First-principles data

| compound | symmetry | method | bulk modulus [GPa] | experimental value |
|---|---|---|---|---|
| RbNaS | P4/nmm | r2SCAN+rVV10 | 26 | - |
| Co$_2$In$_3$ | C2/m | DFT (r2SCAN) | 86 | - |
| Rb$_3$Au$_4$ | Cmcm | DFT (PBEsol) | 28 | - |
| Gd$_2$SnSe$_5$ | Pbam | r2SCAN+rVV10 | 73 | - |
| Ti$_{10}$Sn$_3$Sb$_3$ | P-62m | r2SCAN+rVV10 | 118 | - |
| T′-La-438 | - | r2SCAN+U | 142 | bulk modulus 134 GPa (synchrotron powder XRD in a diamond anvil cell) |
| ZnTi4N3 | Cmcm | DFT (r2SCAN) | 207 | - |
| Ti$_5$Sn$_3$ | P6$_3$/mcm | r2SCAN+rVV10 | 118 | - |